compound	space group	system	method	remark	result	lab value
CaSr2InO	P4/mmm	-	HSE06 hybrid DFT	-	electronic density of states near the Fermi level (within about 0.4 eV) 0.363 states/eV per atom; frequency of the highest optical mode at Γ in the computed cell 394.9 cm⁻¹	-
monoclinic NaHfZrN3	C2/m	-	r2SCAN meta-GGA	-	low-frequency dielectric constant 34.7	-
BaGa2Sb	P4mm	-	DFT (PBEsol)	-	Debye temperature Θ_D from the average sound velocity 204.3 K	-
orthorhombic InGa5PBi5	Pmm2	-	DFT (PBEsol)	-	volume 30.5 Å³ per atom	-
orthorhombic ScZr2ZnCu2Al3	Amm2	-	r2SCAN meta-GGA	-	electronic density of states near the Fermi level (within about 0.2 eV) 0.340 states/eV per atom	-
rhombohedral BaTiO3	R3m	+0.8% biaxial strain in the (11-20) plane	BEEF-vdW	-	calculated band gap E_g 2.71 eV	unstrained BaTiO3 (perovskite, P4mm): band gap = 3.3 eV (approximate)
tetragonal Zr2TiAuN	P4/mmm	on the lattice of Zr2VAuN	WC	-	net spin moment 0.12 Bohr magnetons per atom	-
orthorhombic Nb4Cu	Fmmm	-	vdW-DF2	-	volume 18.1 Å³ per atom	-
orthorhombic ScMoN3	Ama2	-	optB88-vdW	-	volume 13.2 Å³ per atom	-
orthorhombic Sn2Ge4SiC	Fmm2	-	SevenNet-l3i5 (machine-learned potential)	-	compression modulus 67 GPa	-
trigonal MgYAg2Si2	P-3m1	-	DFT (PBEsol)	without LO-TO splitting	highest optical phonon frequency at Γ 297 cm⁻¹	-
orthorhombic V5Sn	Cmmm	-	PET-MAD-S 1.6 (machine-learned potential)	without LO-TO splitting	highest optical phonon frequency at Γ 317 cm⁻¹	-
monoclinic CsKAuP	P21/m	-	r2SCAN meta-GGA	-	average distance between K and its 15 nearest neighbours 3.840 Å	-
Ba2AlTaO6	Fm-3m	at 10 GPa	evGW0@PBEsol	-	calculated band gap E_g 5.63 eV	-
tetragonal SrPbN2	I-42d	-	evGW0@PBEsol	-	calculated E_g (direct) 0.933 eV	-
2H β-GaSe	-	started as P63/mmc	DFT-LDA	-	calculated band gap E_g 0.74 eV	band gap = 2.0 eV